Simulation summary

Formula & Space group & Case & Method & Remark & Result & experiment \\
\hline
Pb2HgSeS2 & C2/c & - & r2SCAN & - & B$_0$ 33 GPa & - \\
Zr2MoPd & P4/mmm & - & r2SCAN & - & enthalpy of formation -0.42 eV atom⁻¹ & - \\
BeCu2GeSe4 & I-42m & - & PBEsol & - & DOS within ~0.4 eV of E$_F$ 0.188 states/eV per atom; shear modulus (VRH average) 32.35 GPa; Young's modulus (Voigt–Reuss–Hill average) 84.52 GPa; elastic stiffness coefficient c$_{11}$ 98.53 GPa; elastic stiffness coefficient c$_{12}$ 57.00 GPa; elastic stiffness coefficient c$_{13}$ 59.84 GPa & - \\
In$_{2}$AlGaSbAs$_{3}$ & Pmm2 & - & PBEsol & - & cell volume per atom 26.8 Å³/atom & - \\
TiAl3-type TaPd$_3$ & - & biaxially strained by -1.5% in the (001) plane & WC & - & cell volume per atom 14.8 Å³/atom & unstrained TaPd3 (I4/mmm): volume 15.01 Å³/atom (diffraction) \\
tetragonal WSi & P4/nmm & uniaxial strain ∥ [100]: +1% & HSE06 & - & calculated electronic band gap 0.00 eV & - \\
orthorhombic Ba$_2$GeSe$_4$ & Ama2 & biaxially strained by -1.6% in the (001) plane & r2SCAN & - & lowest zone-centre optic mode frequency (negative when imaginary) 33.14 cm⁻¹; relative permittivity ε$_r$ (electronic contribution, averaged over directions) 5.351; directionally averaged long-wavelength refractive index 2.313 & - \\
monoclinic Cs$_2$KLa$_3$TeSe$_5$ & Cm & - & HISS+SOC & - & calculated electronic band gap 2.87 eV & - \\
ScAgGeO4 & I-4, tetragonal & - & MACE-MPA-0 (machine-learned potential) & without LO-TO splitting & ω$_{max}$(Γ) 763 cm⁻¹ & - \\
rhombohedral ZnHgTi$_2$O$_6$ & R3 & - & BLYP & - & B$_0$ 125 GPa & - \\
AgHgBiF6 & P3 & - & vdW-DF3-opt1 & - & cell volume per atom 13.5 Å³/atom & - \\
hexagonal Rb$_2$Ag$_2$SeTe & P$\bar{6}$m2 & - & HSE06 & - & calculated electronic band gap 0.71 eV & - \\
stannite Cu2HgGeS4 & I-42m & +0.5% biaxial strain in the (110) plane & HSE06 & - & calculated lowest direct bandgap 1.182 eV; elastic strain energy 0.411 meV per atom; mean in-plane stress σ$_∥$ (positive = tensile) 0.658 GPa & unstrained Cu2HgGeS4 (high-temperature orthorhombic, Pmn21): band gap 1.6 eV \\
LiAu2ZnAl & P3m1 & - & PBEsol & - & basal-plane ρλ 11.25 10⁻¹⁶ Ω m²; ρλ along the c-axis 8.563 10⁻¹⁶ Ω m²; Poisson's ratio (Voigt–Reuss–Hill average) 0.338; longitudinal wave velocity of the polycrystalline aggregate 3.686 km/s; S-wave velocity of the polycrystalline material 1.825 km/s; Θ$_D$ (elastic) 238.8 K & - \\
Se2O & C2 & - & r²SCAN+D4 & doubtful: it relaxed to a cell whose proportions differ from the given one's by over 8% & cell volume per atom 20.1 Å³/atom & - \\
rhombohedral SrB$_2$PtO$_6$ & R$\bar{3}$ & at a pressure of 8 GPa & r2SCAN & - & ΔV/V -5.615 % & - \\
rhombohedral gallium(II) sulfide (GaS) & R3m & +3% biaxial (0001) strain at constant perpendicular cell length & HSE06+D3(BJ) & - & calculated lowest direct bandgap 2.088 eV & unstrained GaS (P63/mmc): smallest direct gap 2.92 eV (modulated reflectance at room temperature) \\
monoclinic Fr$_2$Li$_3$I$_5$ & C2/m & - & r2SCAN & - & enthalpy of formation -1.64 eV atom⁻¹ & - \\
ordered SnS$_{0.5}$Se$_{0.5}$Te & P3m1, #156 & ε$_{biax}$ = +2% in the (0001) plane, all other strains zero & r²SCAN+D3(BJ) & without LO-TO splitting & ω$_{max}$(Γ) 265 cm⁻¹ & - \\
tetragonal Hf$_3$TiCN$_3$ & P4mm & - & r²SCAN+SOC & - & calculated electronic band gap 0.00 eV & - \\
orthorhombic SrCd$_2$O$_3$ & Cmmm & - & BLYP & without LO-TO splitting & ω$_{max}$(Γ) 545 cm⁻¹ & - \\
trigonal SnVS$_3$Se & P3m1 & - & MS-PBEl & - & maximum local spin moment 1.341 μB & - \\
tetragonal In$_4$N$_2$PAs & I$\bar{4}$ & - & HSE06 & - & calculated electronic band gap 0.38 eV & - \\
trigonal Si$_3$C & P$\bar{3}$m1 & uniaxial strain ∥ [11$\bar{2}$0]: +1% & MEAM (force field) & without LO-TO splitting & ω$_{max}$(Γ) 802 cm⁻¹ & - \\